{"formula": "V2RuFe", "sg": "P4/mmm", "case": "+0.8% biaxial strain in the (100) plane", "xc": "DFT-PBEsol", "cell volume per atom [Å³ per atom]": 12.4}
{"formula": "Na2MgCd", "sg": "P63/mmc", "xc": "r2SCAN+SOC", "cell volume per atom [Å³ per atom]": 28.0}
{"formula": "hexagonal NiCoFe₂", "sg": "P6̄m2", "case": "(112̄0) plane strained biaxially by +1%", "xc": "MEAM (force field)", "cell volume per atom [Å³ per atom]": 11.6}
{"formula": "monoclinic ZnMgSi₂N₄", "sg": "P2₁", "case": "-1.5% uniaxial strain parallel to [001]", "xc": "DFT-PBE", "cell volume per atom [Å³ per atom]": 10.6}
{"formula": "wurtzite InP", "sg": "P6₃mc", "xc": "BLYP+D3", "cell volume per atom [Å³ per atom]": 27.3, "experimental value": "InP (F-43m): volume = 25.27 Å³/atom (diffraction)"}
{"formula": "monoclinic AlGaIn₄N₆", "sg": "Cm", "xc": "DFT-PBEsol", "cell volume per atom [Å³ per atom]": 13.9}
{"formula": "GeSi2N4", "sg": "P21/m", "case": "-0.8% uniaxial strain along [010]", "xc": "PET-OMat-S+D3(BJ) (machine-learned potential)", "cell volume per atom [Å³ per atom]": 11.0}
{"formula": "L12 PdFe₃", "sg": "Pm3̄m", "xc": "PET-OMat-S (machine-learned potential)", "cell volume per atom [Å³ per atom]": 12.9, "experimental value": "volume = 13.91 Å³/atom (diffraction)"}
{"formula": "tetragonal Ni₄CoSi₁₀", "sg": "I4/m", "case": "(001) plane strained biaxially by +1%", "xc": "GFN1-xTB (tight binding)", "cell volume per atom [Å³ per atom]": 15.0}
{"formula": "hexagonal MoBr₃", "sg": "P6₃/mcm", "xc": "PBE+D3(BJ)", "cell volume per atom [Å³ per atom]": 28.0, "experimental value": "MoBr3 (Pmmn): volume = 28.70 Å³/atom (298 K, diffraction)"}
{"formula": "rhombohedral InB₄N₅", "sg": "R3m", "xc": "PET-MAD-S 1.6 (machine-learned potential)", "cell volume per atom [Å³ per atom]": 7.5}
{"formula": "GaInPSb", "sg": "Pmm2", "case": "+2% biaxial strain in the (001) plane", "xc": "PET-OMAD-S (machine-learned potential)", "cell volume per atom [Å³ per atom]": 27.2}
{"formula": "rhombohedral Cs₂HF", "sg": "R3̄m", "xc": "DFT-PBE", "cell volume per atom [Å³ per atom]": 30.7}
{"formula": "orthorhombic HgMg₃STe₃", "sg": "Pmm2", "case": "+0.5% uniaxial strain parallel to [100]", "xc": "DFT-PBEsol", "cell volume per atom [Å³ per atom]": 30.9}
{"formula": "hexagonal ReSeO₆", "sg": "P6/mmm", "case": "at 1.5 GPa", "xc": "SevenNet-l3i5 (machine-learned potential)", "cell volume per atom [Å³ per atom]": 14.0}
{"formula": "Gd4PtGa12", "sg": "Im-3m", "xc": "PBE+U", "cell volume per atom [Å³ per atom]": 19.3}
{"formula": "tetragonal ZrTiBa₂O₆", "sg": "P4/mmm", "case": "at 6 GPa", "xc": "CHGNet 0.3.0 (machine-learned potential)", "cell volume per atom [Å³ per atom]": 13.8}
{"formula": "CuAgNiGa", "sg": "F-43m", "xc": "SevenNet-l3i5 (machine-learned potential)", "cell volume per atom [Å³ per atom]": 13.7}
{"formula": "rhombohedral As₂SeTe₂", "sg": "R3̄m", "xc": "PET-OMAD-S+D3(BJ) (machine-learned potential)", "cell volume per atom [Å³ per atom]": 24.1}
{"formula": "orthorhombic Sn₂ZnCdSb₄", "sg": "Ama2", "xc": "DFT-PBE", "cell volume per atom [Å³ per atom]": 34.5}
{"formula": "rhombohedral Al₂YLaO₆", "sg": "R32", "xc": "SevenNet-l3i5 (machine-learned potential)", "cell volume per atom [Å³ per atom]": 10.8}
{"formula": "Ir5NiIn2C2", "sg": "P4/mbm", "xc": "DFT-PBE", "cell volume per atom [Å³ per atom]": 13.6}
{"formula": "2H-SiC", "sg": "P63mc", "case": "started as wurtzite", "xc": "GFN1-xTB (tight binding)", "cell volume per atom [Å³ per atom]": 11.3, "experimental value": "volume = 10.34 Å³/atom (diffraction)"}
{"formula": "In3Al5Sb8", "sg": "Cm", "xc": "PET-OMat-S (machine-learned potential)", "cell volume per atom [Å³ per atom]": 32.4}